Simulation summary

formula, space group, case, theory, theoretical lowest direct band-gap energy E_dir [eV], measured
r-BN, -, -, HSE06@PBE, 6.125, "BN (hexagonal (layered), P63/mmc): smallest direct gap = 6.42 eV (film, 300 K, photocurrent excitation spectroscopy)"
GeSe₂, "I4̄2d, no. 122", "(110) face, 10.7 Å thick layer", HSE06@PBE, 2.340, bulk GeSe2 (P21/c): band gap = 2.5 eV (crystalline)
t-ZrO₂, -, "(101) face, 14.7 Å thick layer", LDA, 3.631, "ZrO2 (tetragonal, P42/nmc): smallest direct gap = 5.87 eV (film, nanostructure, 5 nm layers in Al2O3 nanolaminate, Al2O3 absorption subtracted, optical transmission and reflection)"
Li₂HCl, "R3̄m, no. 166", "(112̄0) face, 5.0 Å thick layer", HSE06@PBE, 4.392, -
InS, "P6₃/mmc, no. 194", "two-dimensional crystal, 2 layers thick", PBE+D3, 1.493, "bulk InS (Pnnm): smallest direct gap = 2.44 eV (single crystal, 300 K, optical measurements)"
beta-Si₃N₄, -, -, r²SCAN, 5.141, "Si3N4 (γ, spinel, Fd-3m): band gap = 5.05 eV (direct)"
InGaN₂, "P3m1, no. 156", "(112̄0) face, 8.4 Å thick layer", PBE+D3(BJ), 0.792, "In0.5Ga0.5N (alloy, wurtzite, P63mc): band gap = 1.75 eV (film, 295 K, optical absorption)"
GaAlNP, "P3m1, no. 156", "(112̄0) face, 3.5 Å thick layer", HSE06, 3.421, -